First-principles data

When Sc₃C₂ in P3̄m1 (15 GPa) is calculated with r²SCAN+rVV10, the N(E) within ~0.2 eV of EF is 0.260 states/eV per atom.
We ran MACE-MPA-0 (machine-learned potential) on ZrSnSiGeO₇ in P1 and found that its VRH shear modulus G is 49.62 GPa, its Young's modulus (Voigt–Reuss–Hill average) is 127.4 GPa, its Poisson's ratio νH in the Hill approximation is 0.284, its longitudinal wave velocity of the polycrystalline aggregate is 5.957 km/s, its vt (polycrystal) is 3.273 km/s and its elastic Debye temperature θD is 453.1 K.
We ran PBEsol on Ru in Pm3̄n and found that its mean atomic volume is 13.7 Å3/atom. Measurements on Ru (P63/mmc) find a volume of 13.55 Å³/atom (diffraction).
When rutile SnO2 in P42/mnm (+1.5% shear strain between [100] and [001]) is calculated with r2SCAN, the mean nearest-neighbor separation is 2.062 Å, the smallest first-neighbour distance of tin is 2.062 Å and the maximum distance from Sn to its first-shell neighbors is 2.076 Å.
We ran PET-OMat-S+D3(BJ) (machine-learned potential) on InCuSiS₄ in I4̄ (+0.5% equibiaxial strain in (001)) and found that its mean atomic volume is 21.2 Å3/atom.
We ran PBEsol on β-Y₂Si₂O₇ in C2/m (remark: doubtful: two programs disagree under PBEsol) and found that its linear CTE α_avg (300 K) is 1.106 ppm/°C. Experimentally, it has a linear thermal expansion coefficient of 4 10⁻⁶/K (powder, 293.15 to 1473.15 K, high-temperature X-ray diffraction).
When Ti2PtNiSi2 in Pmn21 is calculated with PBEsol, the lowest optical phonon frequency at Γ (imaginary shown as negative) is 95.01 cm^-1.
When SrSc2HfO6 in P-3m1 is calculated with vdW-DF-cx, the mean atomic volume is 13.5 Å3/atom.
When HfRh2Cu in P4/mmm is calculated with PBEsol+SOC, the N(E) within ~0.2 eV of EF is 0.901 states/eV per atom.
When GaAlIn₄P₄Sb₂ in P1 is calculated with PBEsol (remark: without LO-TO splitting), the top zone-centre optical mode is 409 cm^-1.
When Ag3Sb in Pmmn (+2.25% biaxial strain in the (010) plane, other dimensions held) is calculated with PET-OMat-S (machine-learned potential), the lowest optical phonon frequency at Γ (imaginary shown as negative) is 31.55 cm^-1.
We ran PBEsol on VInO₄ in Cmcm (under +0.75% shear between [010] and [001]) and found that its elastic strain energy is 0.106 meV atom⁻¹ and its tangential stress is 0.333 GPa.
We ran PBEsol on Mg2Hg5S7 in R3m (+1.5% shear strain between [0001] and [1-100]) (remark: without LO-TO splitting) and found that its top zone-centre optical mode is 357 cm^-1.
We ran PET-OMAD-S (machine-learned potential) on MgLiKTe₂ in I4̄m2 and found that its elastic tensor component C44 is 2.64 GPa and its Poisson's ratio νH in the Hill approximation is 0.332.
When Ir₂Si in Fm3̄m is calculated with PBEsol, the elastic Debye temperature θD is 299.8 K.
When Sn₂Mg₂Sr in I4/mmm is calculated with LAK, the N(E) within ~0.2 eV of EF is 0.302 states/eV per atom.
We ran PBEsol on LaPtNiSi in R3m (on the lattice of LaPtNiAl) and found that its electrical resistivity at 300 K is 18.7 μΩ-cm.
When Ir₃RbCs₂S₆ in Cm is calculated with PBEsol, the mean atomic volume is 21.4 Å3/atom.
We ran M06-SX on Pb₃O₄ in Pbam (+1.5% equibiaxial strain in (100)) and found that its calculated direct gap Eg,dir is 2.884 eV.
We ran PBEsol on Sr4AsSbBr2 in P2/m and found that its compression modulus is 27 GPa.
When RuTiSi in I4mm is calculated with r2SCAN, the phonon-limited basal-plane resistivity at room temperature is 72.85 μΩ-cm, the c-axis resistivity due to electron-phonon scattering at room temperature is 62.38 μΩ-cm, the electron-phonon coupling constant λ is 0.546 and the average distance an electron travels between collisions at room temperature is 2.697 nm.
When LaMg6Al2 in P4/mmm is calculated with PBEsol, the mean atomic volume is 23.1 Å3/atom.
When Au₃Ti in R3̄m is calculated with r²SCAN+D3(BJ), the N(E) within ~0.4 eV of EF is 0.935 states/eV per atom, the spin polarization near the Fermi level is 46.87 % and the highest spin moment of any atom is 1.443 μB.
When GaInSSe in P6₃mc is calculated with PET-MAD-S 1.6+D3(BJ) (machine-learned potential), the heat of formation is -0.69 eV atom⁻¹.
We ran PET-MAD-S 1.6+D3(BJ) (machine-learned potential) on Bi2STeBr2 in P3m1 and found that its mean atomic volume is 32.3 Å3/atom.
When Pb₂NbCGe₂ in I4̄m2 is calculated with SevenNet-0 (machine-learned potential), the lowest optical phonon frequency at Γ (imaginary shown as negative) is -57.06 cm^-1.
When SnHf₂S₃Te₃ in P3m1 is calculated with LDA, the heat of formation is -0.89 eV atom⁻¹.
We ran AM05 on PbNi₃ in I4/mmm and found that its mean atomic volume is 13.0 Å3/atom.
When In2O3 in C2/m is calculated with SevenNet-0+D3(BJ) (machine-learned potential), the heat of formation is -1.62 eV atom⁻¹. In experiments on In2O3 (Ia-3), the formation enthalpy is -930.9 kJ/mol, or -1.93 eV/atom (298 K).
When LaSrSi₂ in Cmcm is calculated with LDA, the N(E) within ~0.2 eV of EF is 0.643 states/eV per atom.
When AuInS2 in R-3m is calculated with PBEsol, the heat of formation is -0.38 eV atom⁻¹.
We ran LDA on Al₄Ni₅Sc in P4/mmm and found that its N(E) within ~0.2 eV of EF is 0.508 states/eV per atom.